Simulation summary

InTi4Se8 (R-3m); r2SCAN+rVV10; density 5.02 g/cm³; energy above competing phases 27 meV/atom; cohesive energy 4.59 eV/atom; states at Fermi level 0.37 per eV per atom
SrRu$_2$Ge$_2$ (I4/mmm); r²SCAN; magnetic moment 0.00 μB per atom
ZrMnGe (Pnma); r²SCAN; bulk modulus 121 GPa
HgCdAsBr (Pmma); r2SCAN+rVV10; density 6.38 g/cm³; energy above competing phases 27 meV/atom; cohesive energy 2.07 eV/atom
Bi2TeSe2 (R3m), (01-18) surface; r2SCAN+rVV10; surface energy 0.40 J/m²
ScAl$_3$N$_4$ (Amm2), Al-site Be; r2SCAN, against HSE06's band edges; defect's deepest level, from the nearer band edge 1.58 eV; dopant acceptor level above the valence-band top 1.58 eV
Sc$_3$Se$_3$S (I4$_1$32), (100) facet; r²SCAN (remark: on (100), N next to Sc, H to Se); barrier to splitting adsorbed NH3 in r2SCAN 1.66 eV; barrier to splitting gaseous NH3 in r2SCAN 0.55 eV; energy of NH3's fragments side by side in r2SCAN 0.38 eV; transition-state energy for splitting NH3 in r2SCAN 0.552 eV
Cs2HfO3 (Cmcm); r2SCAN+rVV10; volume 21.0 Å³ per atom
Fe$_2$Ni$_3$ (Cmmm); r²SCAN; formation energy -0.11 eV per atom
post-perovskite MgGeO$_3$, Ge-site Pt; the study of a defect (r2SCAN, against HSE06's band edges, with one trapped carrier's self-interaction removed); defect's formation energy in mid-gap, under the growth that favours it 0.31 eV
Bi$_8$CdGe$_7$Se$_{20}$ (P3m1); r2SCAN+rVV10; magnetic moment 0.00 μB per atom
AgGaTeSe (Cc); r2SCAN+rVV10; density 5.84 g/cm³; energy above competing phases 11 meV/atom; cohesive energy 3.23 eV/atom
CsHg$_2$Br$_5$ (P2$_1$/m), spin polarization neglected; r2SCAN+rVV10; volume 33.7 Å³ per atom; vs measured: CsHg2Br5 (P21/m): volume 35.19 Å³/atom (diffraction)
BaLaSi$_2$ (Cmcm); r²SCAN; bulk modulus 43 GPa
Eu$_2$MgZn (P4/mmm); r2SCAN+rVV10; density 5.78 g/cm³; energy above competing phases -3 meV/atom; cohesive energy 2.28 eV/atom; states at Fermi level 0.75 per eV per atom
Ca3PbTi8F40 (Cm); PBE0, of the electrons alone, at long wavelengths; refractive index 1.459; birefringence 0.012
CeB$_4$ (P4/mbm); r²SCAN; volume 10.5 Å³ per atom; vs measured: volume 10.64 Å³/atom (diffraction)
Zr$_4$GaC$_2$ (Cmcm), (130) facet; r²SCAN; surface energy 1.79 J/m²
La$_4$As$_2$O (I4/mmm); r2SCAN+rVV10; calculated band gap 0.00 eV
Y$_5$NiS$_4$ (C2/m), (101) facet; r²SCAN (remark: on (101), with the saddle 0.24 eV below the gas); barrier to splitting gaseous NH3 in r2SCAN 0.00 eV
Mn$_2$Fe$_3$Al$_3$ (Cm); r²SCAN; bulk modulus 117 GPa
Ca$_3$ZrTi$_2$(BO$_3$)$_6$ (P$\bar{3}$), neutral O vacancy; r²SCAN (remark: unsure); change of the net moment by a vacancy 0.00 μB
Sb$_2$TeS$_2$ (R3m); the study of doping limits (r2SCAN+rVV10, against HSE06's band edges); n-type doping limit below the conduction-band bottom 0.51 eV; p-type doping limit above the valence-band top 0.42 eV
NiAsSe (P2$_1$3); r²SCAN; bulk modulus 109 GPa
TaNb7 (I4/mmm), (101) surface; r²SCAN; work function 4.00 eV
Ti$_3$GeN$_2$ (P6$_3$/mmc); r2SCAN, quasi-harmonic to first order; mean linear thermal expansion at 300 K by r2SCAN 9.1 10⁻⁶/K; mean linear thermal expansion from 300 to 1000 K by r2SCAN 10.7 10⁻⁶/K; mean Grüneisen parameter at 300 K by r2SCAN 1.91; thermal pressure coefficient at 300 K by r2SCAN 5.47 MPa/K
EuH2 (Pnma); r²SCAN; magnetic moment 2.33 μB per atom
α-MoB$_2$; r²SCAN; density 7.45 g/cm³; energy above competing phases 178 meV/atom; cohesive energy 6.28 eV/atom; states at Fermi level 0.49 per eV per atom; vs measured: density 7.8 g/cm³ (hexagonal), cohesive energy 6.55 eV per atom (hexagonal, atomization energy from thermochemical data at 298 K)
Tl2BiSbTe4 (P2/m); r2SCAN+rVV10, with faces that a learned potential relaxed and DFT didn't; formation energy of a 5 nm particle, from slabs that a learned potential relaxed and DFT didn't -0.197 eV per atom
Pt$_5$SnSi (P4/mmm), (112) facet; r²SCAN; adsorption energy of whole H2O in r2SCAN -0.37 eV
Pd$_2$In (Pnma), (100) facet; r²SCAN; work function 4.30 eV
3R-CuInO$_2$, neutral O vacancy, at the O-rich extreme; r²SCAN; formation energy 4.16 eV